Calculated properties

We ran GGA-PBE on FePCl in Pmn2<sub>1</sub> (remark: doubtful) and found that its conduction-band effective mass is 1.57 m₀.

When the (110) surface of HgTe in F-43m (4.7 Å film) is calculated with GGA-PBE, the ionization potential (IP) is 5.09 eV. Measurements on HgTe (F-43m) find an ionisation energy of 5.5 eV (photoelectric threshold).

When C54 TiSi<sub>2</sub>(001) in Fddd (4.3 Å film) is calculated with GGA-PBE, the specific surface energy is 1.80 J m-2.

We ran HSE06@PBE on neutral P on the Al site (PAl) (next to 2 As, 1 P and 1 Sb) in Al<sub>4</sub>PAs<sub>2</sub>Sb in Pmm2 (32-atom cell) and found that its calculated largest eigenvalue gap in the neighborhood of the Fermi level is 0.512 eV and its calculated occupied-unoccupied gap is 0.512 eV.

We ran GGA-PBE on Ag at the Cu position (AgCu) in AlCu in R-3m (1 in 16) (remark: doubtful: it includes the strain energy of another functional's geometry) and found that its substitution energy is 0.32 eV.

When F at the O position (F<sub>O</sub>) (next to 1 Nb and 2 V) in Nb<sub>2</sub>WVO<sub>8</sub> in P2/m (6.25% F) is calculated with LDA (remark: doubtful: the cells may differ in a second way, such as a distortion that only some of them made, so their differences needn't come from the stated change), the electronic density of states near the Fermi level (within about 0.4 eV) is 0.414 states/eV per atom, the total magnetic moment per cell is 0.000 Bohr magnetons and the largest local spin magnetic moment μ<sub>spin</sub> is 0.000 Bohr magnetons.

We ran PET-MAD-S 1.6 (machine-learned potential) on ScPdZn in Cmcm and found that its mean atomic volume is 17.1 Å3/atom.

When Si at the N position (SiN) in GaAlNP in Pmm2 (12.5% Si) is calculated with AM05 (remark: doubtful: the average over energy may be far from the value at the Fermi level itself, and can even change the other way), the electronic density of states near the Fermi level (within about 0.4 eV) is 0.112 states/eV per atom.

We ran r²SCAN on Ag(0001) in R-3m (14.6 Å film) and found that its calculated E<sub>gap</sub> is 0.00 eV. Measurements on bulk Ag (Fm-3m) find a band gap of 0 eV (a metal, no gap).

When neutral Hg on the Zn site (HgZn) (site 1 of 4) in HgZn<sub>4</sub>Te<sub>5</sub> in Cm (30-atom cell, from the pure elements) is calculated with vdW-DF (remark: doubtful: it includes the strain energy of another functional's geometry), the defect formation energy is 0.90 eV.

We ran GGA-PBEsol on zinc-blende AlP and found that its mean atomic volume is 20.5 Å3/atom.

When B2 CoFe(110) in Pm-3m (7.9 Å film) is calculated with GGA-PBE, the magnetic moment is 2.25 μ_B/atom.

We ran PBE+rVV10L on IrCuAl<sub>2</sub>(110) in Cmme (6.5 Å film) and found that its workfunction is 4.83 eV.

When CsBiRe2O8 in P-3m1 is calculated with LDA, the electronic density of states near the Fermi level (within about 0.4 eV) is 0.365 states/eV per atom.

When VCo<sub>3</sub>(100) in I4/mmm (5.2 Å film) is calculated with rev-vdW-DF2 (remark: doubtful: it includes the strain energy of another functional's geometry), the specific surface energy is 3.24 J m-2.

When Zr<sub>2</sub>N<sub>2</sub>ClBr in R3m is calculated with LDA (remark: without LO-TO splitting), the maximum zone-center phonon frequency (no LO-TO splitting) is 620 cm-1.

When a neutral vacant Na site (VNa) (next to 1 Br and 5 Cl) in Na<sub>6</sub>Cl<sub>5</sub>Br in C2/m (36-atom cell) is calculated with RPBE, the total magnetic moment per cell is 0.999 Bohr magnetons and the largest local spin magnetic moment μ<sub>spin</sub> is 0.212 Bohr magnetons.

When the (100) surface of HfZrTi2O8 in I-4m2 (10.2 Å film) is calculated with GGA-PBE, the conduction band minimum below the vacuum level is 4.06 eV.

When N at the C position (NC) in zinc-blende GeC in F-43m (1 in 16) is calculated with r²SCAN, the lattice parameter a is 4.566 Å, the mean distance between the dopant and its 4 nearest neighbours is 2.013 Å and the relative change in volume per atom is -0.300 %.

When Pb substituting for In in wurtzite InSb in P63mc (5.56% Pb) is calculated with GGA-PBE, the calculated occupied-unoccupied gap is 0.000 eV.

When theta-Al<sub>2</sub>O<sub>3</sub>(100) (11.6 Å film) is calculated with r²SCAN, the ionization potential (IP) is 7.23 eV.

We ran GGA-PBE on InGa<sub>3</sub>Sb<sub>4</sub> in P-43m (remark: doubtful) and found that its Hill shear modulus is 17.38 GPa, its E<sub>Hill</sub> is 45.87 GPa, its maximum zone-centre phonon frequency ω<sub>max</sub> of the modelled cell is 188.4 cm-1, its Poisson's ratio (Voigt–Reuss–Hill average) is 0.320, its estimated Vickers hardness (empirical correlation) is 2.624 GPa and its longitudinal sound speed in the polycrystalline material is 3.510 km/s.

We ran GGA-PBE on rhombohedral In<sub>2</sub>O<sub>3</sub>(0001) (9.8 Å film) and found that its specific surface energy is 1.04 J m-2.

When NbNO(110) in I4<sub>1</sub>md (8.4 Å film) is calculated with HSE06@PBE, the conduction band minimum below the vacuum level is 3.90 eV.

When TiPdSi<sub>2</sub> in Pmc2<sub>1</sub> is calculated with GGA-PBE, the mean atomic volume is 15.0 Å3/atom.

When a neutral vacant Hf site (VHf) in a sheet of HfSSe (36-atom cell, from the pure elements) is calculated with WC (remark: doubtful: it includes the strain energy of another functional's geometry), the defect formation energy is 7.48 eV.

When YNbO<sub>4</sub>(001) in P2/c (10.5 Å film) is calculated with r²SCAN, the conduction band minimum below the vacuum level is 3.55 eV.

We ran PBE+D3 on C substituting for P in Li2Zn2PAs in R3m (under +1.2% of biaxial strain in the (0001) plane ({111} on the underlying cubic axes), 1 in 4) (remark: doubtful: it includes the strain energy of another functional's geometry) and found that its substitution energy is 3.78 eV.

When SrCaVTaO<sub>6</sub> in Pmmm is calculated with GGA-PBE, the electronic density of states near the Fermi level (within about 0.4 eV) is 0.232 states/eV per atom, the spin polarisation of the electronic states near the Fermi level is 67.28 % and the largest local spin magnetic moment μ<sub>spin</sub> is 1.652 Bohr magnetons.

When the (110) face of galena (PbS) (14.6 Å film) is calculated with HSE06, the calculated minimum vertical band gap is 0.436 eV. In experiments on bulk PbS (rocksalt, Fm-3m), the smallest direct gap is 0.41 eV (300 K).

When hexagonal diamond Sn(0001) in P6<sub>3</sub>/mmc (3.8 Å film, hydrogen-capped) is calculated with r²SCAN, the ionization potential (IP) is 5.05 eV.

We ran PET-OMAD-S (machine-learned potential) on BiCuSeO in P4/nmm and found that its mean atomic volume is 16.9 Å3/atom.